Calculated properties

| Compound | Symmetry | System | Functional | Remark | Result | lab value |
|---|---|---|---|---|---|---|
| Ga3SnCN3 | Pm, monoclinic | - | r2SCAN+D3(BJ)-ATM | - | heat of formation -0.24 eV atom⁻¹ | - |
| Ca2CoPt3 | C2/m | - | r²SCAN | - | heat of formation -0.82 eV atom⁻¹ | - |
| SNF | P-42_1c, tetragonal | at p = 2 GPa | r2SCAN+rVV10 | - | calculated VBM–CBM gap 3.61 eV | - |
| Zn2Sn2As3Sb | C2, monoclinic | - | r²SCAN | - | lowest optical phonon frequency at Γ (imaginary shown as negative) 60.46 1/cm | - |
| calcium lithium arsenide (CaLi2As2) | P-3m1, trigonal | - | MACE-MPA-0 (machine-learned potential) | doubtful: the cell is unstable against strain in DFT | elastic modulus C11 14.08 GPa; elastic modulus C12 40.33 GPa; elastic modulus C13 31.14 GPa; elastic modulus C33 77.04 GPa; elastic modulus C44 32.48 GPa | - |
| AgCu5 | P4/mmm | +1.5% uniaxial strain along [110], other dimensions held | HSE06 | - | mean density of states in a window of roughly ±0.2 eV centred on E_F 0.240 states/eV per atom; strain energy E_s 1.090 meV/atom; stress along the uniaxial loading direction (positive for tension) 1.907 GPa | - |
| AlB2P2Sb | P3m1 | - | vdW-DF3-opt2 | - | average volume per atom 16.8 A^3/atom | - |
| CdZn3O4 | R3m | -2.4% biaxial strain in the (11-20) plane, other dimensions held | SevenNet-l3i5 (machine-learned potential) | - | strain energy E_s 14.25 meV/atom; ⟨σ_∥⟩ (tension positive) -7.364 GPa | - |
| B2NP | P-4m2 | +0.8% biaxial strain in the (001) plane | GFN1-xTB (tight binding) | - | electron band mass 0.63 mₑ | - |
| Mg-Au-In compound MgAu6In | P-6m2, hexagonal | - | HSE06 | - | calculated VBM–CBM gap 0.00 eV | - |
| yttrium gold zinc germanide (YAuZn2Ge) | I4mm, tetragonal | - | PBEsol | - | lowest optical phonon frequency at Γ (imaginary shown as negative) 68.94 1/cm; basal-plane resistivity due to electron-phonon scattering at 300 K 19.39 μΩ cm; phonon contribution to the c-axis resistivity at 300 K 40.66 μΩ cm; λ 0.388; mean free path of electrons at 300 K 8.028 nm | - |
| Na2Ga2STe3 | P3m1 | - | rVV10 | - | lowest optical phonon frequency at Γ (imaginary shown as negative) -43.45 1/cm | - |
| TiW2CN2 | P3m1, trigonal | - | r2SCAN+SOC | doubtful: the cells may be in different spin or electronic states, so their differences needn't come from the stated change | mean density of states in a window of roughly ±0.2 eV centred on E_F 0.374 states/eV per atom | - |
| Na2Cu2SSe | Amm2 | - | r²SCAN | - | electron band mass 0.31 mₑ | - |
| Zn4N2BrI | R-3m, rhombohedral | - | HSE06 | - | heat of formation 0.03 eV atom⁻¹ | - |
| Ga3AlN4 | P-43m | +0.8% biaxial strain in the (001) plane | GFN1-xTB (tight binding) | - | average volume per atom 12.9 A^3/atom | - |
| yttrium gallium germanide (YGa2Ge2) | I4/mmm, tetragonal | - | PBEsol | - | mean density of states in a window of roughly ±0.2 eV centred on E_F 0.350 states/eV per atom; direction-averaged ω_p 7.035 eV; ħω_p,ab 8.298 eV; ħω_p,c 3.280 eV; bulk resistivity × MFP, directional mean 10.77 10⁻¹⁶ Ω m²; resistivity–mean free path product in the basal plane 7.957 10⁻¹⁶ Ω m² | - |
| RuCu2Al3 | P4/mmm | - | r²SCAN | - | heat of formation -0.47 eV atom⁻¹ | - |
| gallium niobium oxide (GaNbO4) | C2/m, monoclinic | - | r²SCAN | - | static ε_r 15.1 | - |
| 1T-HfSe2 | P-3m1, trigonal | at p = 6 GPa | r2SCAN+D3(BJ) | without LO-TO splitting | top zone-centre optical mode 238 1/cm | - |
| potassium iridium sulfide (KIrS2) | R3m, rhombohedral | - | r²SCAN | without LO-TO splitting | top zone-centre optical mode 348 1/cm | - |
| KAlF2Cl2 | P4/mmm, tetragonal | - | PET-OMat-S (machine-learned potential) | - | lowest optical phonon frequency at Γ (imaginary shown as negative) 101.4 1/cm | - |
| Ba2CoZnO2Se2 | P3m1 | on the lattice of Sr2CoZnO2Se2 | PBEsol | - | lowest optical phonon frequency at Γ (imaginary shown as negative) 61.43 1/cm | - |
| nickel telluride (NiTe2) | Pnnm, orthorhombic | - | BEEF-vdW | - | average volume per atom 23.6 A^3/atom | NiTe2 (P-3m1): volume 22.94 Å³/atom (diffraction) |
| Ga4AlSb5 | I-4 | - | HSE06 | - | calculated VBM–CBM gap 1.03 eV | Al0.2Ga0.8Sb (alloy, F-43m): band gap 0.94 eV (300 K, cast ingot, p-type 8.6e17 to 2.8e18 cm-3, optical) |
| In3Ga2P3Sb2 | R3m | - | PBEsol | - | lowest optical phonon frequency at Γ (imaginary shown as negative) 24.70 1/cm | - |
| 33R-SiC | R3m, rhombohedral | under biaxial strain of -1.5% in the (0001) plane | PBEsol | - | average volume per atom 10.1 A^3/atom | unstrained SiC (P3m1): volume 10.34 Å³/atom (diffraction) |
| barium cadmium sulfide (BaCdS2) | R-3m, rhombohedral | - | r²SCAN | - | lowest optical phonon frequency at Γ (imaginary shown as negative) 55.94 1/cm | - |
| InAl3Sb4 | Amm2 | - | M11 | - | calculated smallest direct gap 5.201 eV | - |
| Zn-Ti compound ZnTi | P4/nmm, tetragonal | - | r²SCAN | - | mean density of states in a window of roughly ±0.2 eV centred on E_F 0.817 states/eV per atom; average v_F 2.802 10⁵ m/s; direction-averaged ω_p 4.063 eV; ħω_p,ab 4.502 eV; ħω_p,c 2.998 eV; bulk resistivity × MFP, directional mean 11.16 10⁻¹⁶ Ω m² | - |
| Ta-Au compound Ta4Au | Fmmm, orthorhombic | - | HSE06 | - | calculated VBM–CBM gap 0.00 eV | - |
| V-Pd compound V2Pd | P4/nmm, tetragonal | - | PBEsol | - | bulk modulus K 201 GPa | - |